Simulation summary

We ran r2SCAN on cubic Ga$_7$Mg$_6$O$_{16}$ (I$\bar{4}$3d) and found that its volume per atom is 13.8 Å³ per atom.
We ran r2SCAN+rVV10 on cubic Ni$_6$Mg$_2$B (Fm$\bar{3}$m) and found that its computed bandgap energy is 0.00 eV.
We ran HSE06 on Y2Ti2O5S2 (I4/mmm) and found that its formation energy is -3.09 eV/atom.
We ran r2SCAN on tetragonal AlNi$_4$ (P4/mmm) and found that its volume per atom is 10.9 Å³ per atom.
As measured, CoRh2O4 (Fd-3m) has an ordered moment of 3.11 μB (for Co, at 4 K, by neutron diffraction, on a powder). When spinel cobalt rhodium oxide is calculated with r2SCAN, the max. atomic moment is 2.38 μB, the magnetisation μ$_{0M}$ is 0.00 T and the lowest energy among non-FM spin configurations, referenced to FM is -10 meV per magnetic atom.
When the (100) surface of cubic Bi$_{12}$Pt$_4$Sr (Im$\bar{3}$) is calculated with r2SCAN, the DFT-r2SCAN adsorption energy of atomic oxygen is 0.336 eV, the DFT-r2SCAN OOH adsorption energy is 2.71 eV and the ΔE(O*) − ΔE(OOH*) computed with r2SCAN is -2.37 eV.
In experiments on LiInTe2 (I-42d), the density is 4.87 g/cm³ (tetragonal). We ran r2SCAN+rVV10 on chalcopyrite LiInTe2 (I-42d) and found that its ρ is 4.77 g/cm3, its energy above the convex hull of competing phases is -33 meV per atom and its atomisation energy per atom is 3.05 eV/atom.
When monoclinic Rb$_3$BaNb$_4$P$_8$O$_{32}$ (C2/m) is calculated with PBEsol, the volume per atom is 15.7 Å³ per atom.
We ran a hydrogen-like model (on r2SCAN+rVV10's band mass) on Br$_{\mathrm{S}}$ in trigonal Cd$_3$Te$_2$S (P3m1) (remark: a hydrogen-like estimate) and found that its donor energy level below the bottom of the conduction band is 0.02 eV and its trap depth of the deepest defect level, relative to the nearest band edge is 0.02 eV.
We ran r2SCAN on the (01-12) surface of Sc8MgTi9B36 (R-3m) and found that its WF is 3.97 eV.
When La2Ni2Cu (Immm) is calculated with r2SCAN+rVV10, the ρ is 7.92 g/cm3, the atomisation energy per atom is 4.72 eV/atom and the electronic DOS g(E$_F$) is 0.791 per eV per atom.
When monoclinic TiFe$_2$Ca$_3$O$_8$ (P2$_1$) is calculated with r2SCAN+U, the modulus of rigidity is 70 GPa and the E is 181 GPa.
We ran r2SCAN on the (101) surface of tetragonal RuNi (P4/mmm) (no spin) and found that its specific surface energy is 2.24 J m⁻².
In the lab, LuVO4 (I41/amd) shows a band gap of 3.8 eV (single crystal). When zircon-type lutetium vanadate (against: water) is calculated with DD-RSH-CAM, the computed fundamental gap at the DD-RSH-CAM level is 5.99 eV.
We ran r2SCAN+rVV10 on AgPbBr3 (Cmcm) and found that its ρ is 6.64 g/cm3, its energy above the convex hull of competing phases is -2 meV per atom and its atomisation energy per atom is 2.95 eV/atom.
We ran r2SCAN+rVV10 on monoclinic Na$_3$Ti$_2$Si$_2$O$_{12}$P (Cc) and found that its ρ is 3.08 g/cm3, its energy above the convex hull of competing phases is 32 meV per atom and its atomisation energy per atom is 5.91 eV/atom.
When monoclinic PbAg$_3$P$_7$ (P2$_1$/m) is calculated with r2SCAN, the ρ is 5.38 g/cm3, the energy above the convex hull of competing phases is 14 meV per atom and the atomisation energy per atom is 3.25 eV/atom.
When monoclinic Mg$_3$Ba$_2$Si$_4$ (C2/m) is calculated with r2SCAN, the bulk elastic modulus is 49 GPa.
When orthorhombic ZnCdMg$_2$Se$_4$ (Pmn2$_1$) is calculated with DD-r2SCANH with spin-orbit coupling, the computed bandgap energy is 3.27 eV.
We ran r2SCAN+rVV10 on the (110) surface of cubic Zn$_4$SeS$_3$ (P$\bar{4}$3m) (against: ZnSe) and found that its semi-local DFT ionization potential (IP) is 6.22 eV and its electron affinity at the semilocal level is 3.82 eV.
We ran r2SCAN on cubic InMn$_3$C (Pm$\bar{3}$m) and found that its volume per atom is 13.7 Å³ per atom.
We ran HSE06+D3 on MgIn2GeN4 (Pc) and found that its magnetic moment is 0.00 μB per atom.
When tetragonal Ca$_2$SrF$_6$ (I4/mmm) is calculated with r2SCAN, the modulus of rigidity is 40 GPa and the E is 103 GPa.
We ran r2SCAN on tetragonal Be$_2$Mo$_2$Ta (P4/mbm) and found that its modulus of rigidity is 158 GPa and its E is 384 GPa.